DFT results

Compound & Symmetry & measured & Theory & Mean atomic volume [Å^3/atom] \\
\hline
cubic K2LaPuO6 & Fm-3m & - & r²SCAN & 16.7 \\
orthorhombic Ca3Ga2Si3 & Cmcm & - & r²SCAN & 22.1 \\
ilmenite-type CoTiO3 & - & volume 10.31 Å³/atom (diffraction) & r2SCAN+U & 10.3 \\
Cu5Zn & P-62m & - & r²SCAN & 11.7 \\
tetragonal MgIr5Ga4 & P4/mmm & - & r²SCAN & 14.0 \\
orthorhombic C10H10BiN11 & Cmc21 & - & r2SCAN+rVV10 & 11.1 \\
tetragonal Ga2SbTe4 & P4/nnc & - & r2SCAN+rVV10 & 32.2 \\
rhombohedral Sc4Ag2ZnGa & R-3m & - & r²SCAN & 19.4 \\